DFT results

compound & space group & system & measured & theory & bulk modulus B [GPa] \\
\hline
rhombohedral LiYS$_2$ & No. 166 & on the lattice of LiScS2 & - & DFT (PBEsol) & 88 \\
IrCoSi4 & R-3m & - & - & PET-OMat-S (machine-learned potential) & 167 \\
rhombohedral ordered GeSe$_{0.4}$Te$_{0.6}$ & No. 166 & - & - & PET-OMat-S (machine-learned potential) & 46 \\
Cd3Zn3S5Te & P3m1 & - & - & Stillinger-Weber (force field) & 85 \\
trigonal Zn$_2$HgSTe$_2$ & No. 156 & - & - & PET-MAD-S 1.6 (machine-learned potential) & 49 \\
orthorhombic copper indium selenide (CuInSe$_2$) & No. 38 & - & CuInSe2 (chalcopyrite, I-42d): bulk modulus = 48 GPa & MACE-MPA-0 (machine-learned potential) & 46 \\
cubic Lu$_3$PbS$_4$ & No. 221 & - & - & SevenNet-0 (machine-learned potential) & 71 \\
orthorhombic ordered InP$_{0.25}$As$_{0.75}$ & No. 35 & - & - & GFN1-xTB (tight binding) & 56 \\
LuAgV4O12 & P-1 & - & - & DFT (PBEsol) & 35 \\
monoclinic ordered Ga$_{0.8}$Al$_{0.2}$N & No. 8 & - & - & GFN1-xTB (tight binding) & 98 \\
Ni2PtPd & Pmmm & - & - & EAM (force field) & 197 \\
In3GaN4 & P3m1 & - & - & DFT (PBEsol) & 144 \\
rock-salt cadmium(II) sulfide & No. 225 & - & CdS (hexagonal, P63mc): bulk modulus = 61.4 GPa (single crystal, 293 K, Reuss value from single-crystal elastic constants) & DFT (r2SCAN) & 83 \\
hexagonal tungsten mononitride (WN) & No. 194 & - & WN (P-6m2): bulk modulus = 342 GPa (powder, hydrostatic volume compression) & DFT (r2SCAN) & 387 \\
cadmium(II) telluride (CdTe) & - & - & bulk modulus = 42.9 GPa & DFT (PBEsol) & 42 \\
trigonal HgZn$_2$S$_2$Se & No. 156 & - & - & Stillinger-Weber (force field) & 77 \\